Computed values

Crystal  Space group  System  Functional  Remark  Result  measured
CrCd3Al28Sb32  P-43m  -  r2SCAN+rVV10  -  magnetic moment 0.00 μB per atom  -
DyYbMg4Cd2  P-4m2  -  r2SCAN meta-GGA  -  volume 23.4 Å³ per atom  -
VIn2Zn3O8F  Cmc21  -  HSE06 hybrid DFT  -  calculated least direct gap 3.54 eV; density 5.89 g/cm³  -
Mo2Gd2O7  I41/a  -  r2SCAN+U  -  magnetic moment 1.64 μB per atom  Mo2Gd2O7 (cubic pyrochlore, Fd-3m): saturation moment per atom 1.436 μB (powder, 2.5 K, magnetisation)
Si2TeS3  P2221  -  r2SCAN+rVV10  -  shear modulus 22 GPa; Young's modulus 52 GPa  -
ZnMg2N2  I4/mmm  -  r2SCANh, of the electrons alone, at long wavelengths  -  birefringence 0.305; refractive index 2.393  -
Nb4Sr3O8Te  C2/m  -  DFT (PBEsol)  -  density 6.02 g/cm³; energy above competing phases 30 meV/atom  -
pyrochlore Nb2Cd2O7  -  -  G0W0@r2SCAN, with spin-orbit coupling where it matters, averaged at 300 K, over all directions  -  mean hole mass by G0W0 1.40 mₑ  -
HfPb2Se4  Pbam  -  r2SCAN+rVV10  -  calculated band gap 1.18 eV  -
Nb2CH  R-3m  spin-orbit: if heavy  isotropic Eliashberg theory in r2SCAN  -  superconducting temperature by isotropic Eliashberg theory in r2SCAN, with any correction for spin-orbit coupling 2.2 K  -
WTi2Si6  C222  -  r2SCAN meta-GGA  -  shear modulus 151 GPa; Young's modulus 353 GPa  -
AlBe3PSe3  Pmc21  (010) face  r2SCAN meta-GGA  -  surface energy 0.36 J/m²  -
Mo2Nb2C3  C2/m  -  PBEsol with the coupling to phonons  -  Sommerfeld coefficient γ 13.30 mJ/(mol K²)  -
CuPt-ordered AlGaAs2  -  (01-15) face  r2SCAN meta-GGA  may be polar  surface energy 1.05 J/m²  -
Ruddlesden-Popper TiSr2O4  I4/mmm  -  G0W0@r2SCAN, with spin-orbit coupling where it matters, averaged at 300 K, over all directions  -  mean electron mass by G0W0 0.70 mₑ  -
NbZrBiPbO7  P41  (100) face  r2SCAN meta-GGA  -  surface energy 0.72 J/m²  -
CdMgS2  P3m1  temperature: 300  r2SCAN+rVV10  -  lattice thermal conductivity along c at 300 K by the Boltzmann equation in r2SCAN 3.08 W/(m K)  -
Ba3MgTe2S3  P63/m  (20-21) surface  r2SCAN+rVV10  perhaps lowered by a distortion  surface energy 0.48 J/m²  -
PtCo3Si4  R3  -  r2SCAN meta-GGA  -  density 8.76 g/cm³; energy above competing phases 140 meV/atom; cohesive energy 5.21 eV/atom; states at Fermi level 0.46 per eV per atom  -
Zr2B2N  P-6m2  -  r2SCAN meta-GGA  -  volume 11.0 Å³ per atom  -
chalcopyrite ZnSiSb2  -  -  HSE06 hybrid DFT  -  calculated least direct gap 1.29 eV; calculated band gap with spin-orbit coupling 0.97 eV; density 5.07 g/cm³; energy above competing phases 49 meV/atom  -
ζ-V4C3  -  (10-14) face  r2SCAN meta-GGA  -  surface energy 2.38 J/m²  -
Mn7Co3O11  Pm  -  r2SCAN+U  -  volume 10.7 Å³ per atom  -
Ti7La4Pb4O24  I4/mmm  -  r2SCANh  -  calculated least direct gap 3.17 eV; calculated band gap with spin-orbit coupling 2.54 eV; density 6.92 g/cm³; energy above competing phases 27 meV/atom  -